{"compound": "Mg3Sn2ZnO6", "space_group": "Pm", "system": "neutral Sn vacancy (site 1 of 2), 24-atom cell", "method": "rVV10", "calculated largest Eg near the Fermi energy [eV]": 1.385, "calculated occupied-unoccupied gap [eV]": 0.408}
{"compound": "magnesium mercury zinc telluride (MgHg2Zn3Te6)", "space_group": "#156", "method": "DD-r²SCANH", "calculated largest Eg near the Fermi energy [eV]": 1.319, "calculated occupied-unoccupied gap [eV]": 1.319}
{"compound": "thortveitite-type In2Si2O7", "system": "tantalum substituting for indium, 1/6 substitution", "method": "GW (G0W0@r²SCAN)", "calculated largest Eg near the Fermi energy [eV]": 2.761, "calculated occupied-unoccupied gap [eV]": 2.344}
{"compound": "zirconium sulfide (ZrS3)", "space_group": "#11", "method": "DD-RSH-CAM", "calculated largest Eg near the Fermi energy [eV]": 2.333, "calculated occupied-unoccupied gap [eV]": 2.333, "measured": "band gap = 2.0 eV (roughly, at an unstated temperature)"}
{"compound": "barium gallium oxide (BaGa4O7)", "space_group": "#15", "method": "GAM", "calculated largest Eg near the Fermi energy [eV]": 2.556, "calculated occupied-unoccupied gap [eV]": 2.556}
{"compound": "monoclinic H2CdO2", "system": "zinc substituting for cadmium, 1/6 substitution", "method": "GGA-PBEsol", "calculated largest Eg near the Fermi energy [eV]": 1.678, "calculated occupied-unoccupied gap [eV]": 1.678, "measured": "H2CdO2 (P-3m1): band gap = 4.45 eV (nanostructure, 40 nm, optical absorption)"}
{"compound": "Cd3SeTe2", "space_group": "#115", "system": "antimony substituting for tellurium (site 2 of 3), 1/8 substitution", "method": "HSE", "calculated largest Eg near the Fermi energy [eV]": 0.883, "calculated occupied-unoccupied gap [eV]": 0.000}
{"compound": "RbCl3", "space_group": "R-3m", "system": "F substituting for Cl (2-fold site), 8.33% F", "method": "PBE0", "remark": "doubtful", "calculated largest Eg near the Fermi energy [eV]": 3.791}
{"compound": "Ge5Si3", "space_group": "#38", "system": "neutral silicon interstitial, 48 atoms/cell", "method": "HSE", "calculated largest Eg near the Fermi energy [eV]": 0.609, "calculated occupied-unoccupied gap [eV]": 0.609}
{"compound": "Cu2ZnGeTe4", "space_group": "I-4", "system": "Cd substituting for Cu (site 2 of 2), 25% Cd", "method": "GGA-PBEsol", "calculated largest Eg near the Fermi energy [eV]": 0.284, "calculated occupied-unoccupied gap [eV]": 0.000}
{"compound": "Ti3Pt2NiSi3", "space_group": "Imm2", "system": "neutral Ti-on-Pt antisite, 36-atom cell", "method": "LC-ωPBE", "calculated largest Eg near the Fermi energy [eV]": 0.885, "calculated occupied-unoccupied gap [eV]": 0.885, "total spin magnetic moment of the cell [μB]": 4, "max. atomic spin moment ms [μB]": 1.352}
{"compound": "Na2SnBr4", "space_group": "Cmmm", "system": "Pb substituting for Sn, 1 in 4", "method": "PBEsol+D3(BJ)", "calculated largest Eg near the Fermi energy [eV]": 2.543, "calculated occupied-unoccupied gap [eV]": 2.543}
{"compound": "Li3SbS4", "space_group": "#121", "system": "phosphorus substituting for antimony, 1/8 substitution", "method": "HISS", "calculated largest Eg near the Fermi energy [eV]": 4.073, "calculated occupied-unoccupied gap [eV]": 4.073}
{"compound": "cubic perovskite SrTiO3", "system": "erbium substituting for strontium, 1/8 substitution", "method": "TM", "remark": "doubtful: the cell's symmetry or starting geometry may have kept it from a lower structure", "calculated largest Eg near the Fermi energy [eV]": 1.637, "measured": "undoped SrTiO3 (cubic perovskite, Pm-3m): band gap = 3.2 eV"}
{"compound": "In7AlP4As4", "space_group": "#8", "system": "antimony substituting for phosphorus (site 2 of 4), 1/12 substitution", "method": "r²SCAN", "calculated largest Eg near the Fermi energy [eV]": 0.582, "calculated occupied-unoccupied gap [eV]": 0.582}
{"compound": "HgI2Cl", "space_group": "#1", "system": "selenium substituting for iodine (site 3 of 4), 1/16 substitution", "method": "LDA", "calculated largest Eg near the Fermi energy [eV]": 0.929, "calculated occupied-unoccupied gap [eV]": 0.416}
{"compound": "alpha-CaB2H8", "space_group": "#70", "method": "HSE", "calculated largest Eg near the Fermi energy [eV]": 6.362, "calculated occupied-unoccupied gap [eV]": 6.362}
{"compound": "Ga6AlN7", "space_group": "Cm", "system": "neutral N interstitial, 28-atom cell", "method": "AK13", "calculated largest Eg near the Fermi energy [eV]": 1.390, "calculated occupied-unoccupied gap [eV]": 1.390}
{"compound": "BaLaF5", "space_group": "C2/c", "method": "HSE", "calculated largest Eg near the Fermi energy [eV]": 9.269, "calculated occupied-unoccupied gap [eV]": 9.269}
{"compound": "C3NH5Br", "system": "sheet", "method": "GGA-PBEsol", "calculated largest Eg near the Fermi energy [eV]": 3.862, "calculated occupied-unoccupied gap [eV]": 3.862}
{"compound": "ZnSe", "space_group": "R3m", "method": "AM05", "calculated largest Eg near the Fermi energy [eV]": 1.303, "calculated occupied-unoccupied gap [eV]": 1.303, "measured": "ZnSe (F-43m): band gap = 2.8 eV (bulk)"}
{"compound": "Cu2MnGeS4", "space_group": "#31", "system": "neutral missing sulfur atom (site 3 of 3), 32 atoms/cell", "method": "HISS", "calculated largest Eg near the Fermi energy [eV]": 2.236, "calculated occupied-unoccupied gap [eV]": 2.236, "total spin magnetic moment of the cell [μB]": 20, "max. atomic spin moment ms [μB]": 4.510, "measured": "undoped Cu2MnGeS4 (Pmn21): band gap = 1.9 eV"}
{"compound": "Cs2NaFeBr6", "space_group": "I4/mmm", "system": "Ra substituting for Cs, 1 in 6", "method": "MS-B86bl", "remark": "not the ground state; doubtful: the cell's symmetry or starting geometry may have kept it from a lower structure", "calculated largest Eg near the Fermi energy [eV]": 0.653, "calculated occupied-unoccupied gap [eV]": 0.000}
{"compound": "BeCd3S4", "space_group": "P-43m", "system": "Sb substituting for S, 1 in 16", "method": "HSE", "calculated largest Eg near the Fermi energy [eV]": 1.210, "calculated occupied-unoccupied gap [eV]": 0.113, "total spin magnetic moment of the cell [μB]": 1, "max. atomic spin moment ms [μB]": 0.393}
{"compound": "tin nickel fluoride (Sn2NiF6)", "system": "platinum substituting for nickel in a sheet, 1/4 substitution", "method": "LDA+U", "remark": "doubtful", "calculated largest Eg near the Fermi energy [eV]": 1.135}
{"compound": "lanthanum iron aluminum oxide (La2FeAlO6)", "space_group": "#12", "system": "germanium substituting for aluminum, 1/4 substitution", "method": "GGA-PBEsol", "remark": "not the ground state", "calculated largest Eg near the Fermi energy [eV]": 0.474, "calculated occupied-unoccupied gap [eV]": 0.000}
{"compound": "In3Al3P4Sb2", "space_group": "#1", "method": "HSE", "calculated largest Eg near the Fermi energy [eV]": 0.730, "calculated occupied-unoccupied gap [eV]": 0.730}
{"compound": "rubidium magnesium rhodium chloride (RbMgRhCl6)", "space_group": "#149", "system": "bromine substituting for chlorine, 1/18 substitution", "method": "r²SCAN+rVV10", "calculated largest Eg near the Fermi energy [eV]": 2.205, "calculated occupied-unoccupied gap [eV]": 2.205}
{"compound": "CuMoO4-III", "system": "lithium substituting for molybdenum, 1/4 substitution", "method": "r²SCAN", "remark": "not the ground state", "calculated largest Eg near the Fermi energy [eV]": 0.421, "calculated occupied-unoccupied gap [eV]": 0.421}
{"compound": "alpha-As2Te3", "system": "gallium substituting for arsenic (6-fold site), 1/12 substitution", "method": "GW (G0W0@r²SCAN)", "calculated largest Eg near the Fermi energy [eV]": 0.499, "calculated occupied-unoccupied gap [eV]": 0.499, "measured": "undoped As2Te3 (monoclinic, C2/m): band gap = 1.0 eV (0 K)"}
{"compound": "2H delafossite YCuO2", "system": "manganese substituting for copper, 1/8 substitution", "method": "GGA-PBEsol", "calculated largest Eg near the Fermi energy [eV]": 0.643, "calculated occupied-unoccupied gap [eV]": 0.337, "measured": "undoped YCuO2 (phase not stated): optical gap = 3.5 eV"}
{"compound": "WMo3Se6Te2", "space_group": "#187", "system": "neutral missing selenium atom (site 3 of 3), 36 atoms/cell", "method": "HSE", "calculated largest Eg near the Fermi energy [eV]": 0.475, "calculated occupied-unoccupied gap [eV]": 0.475}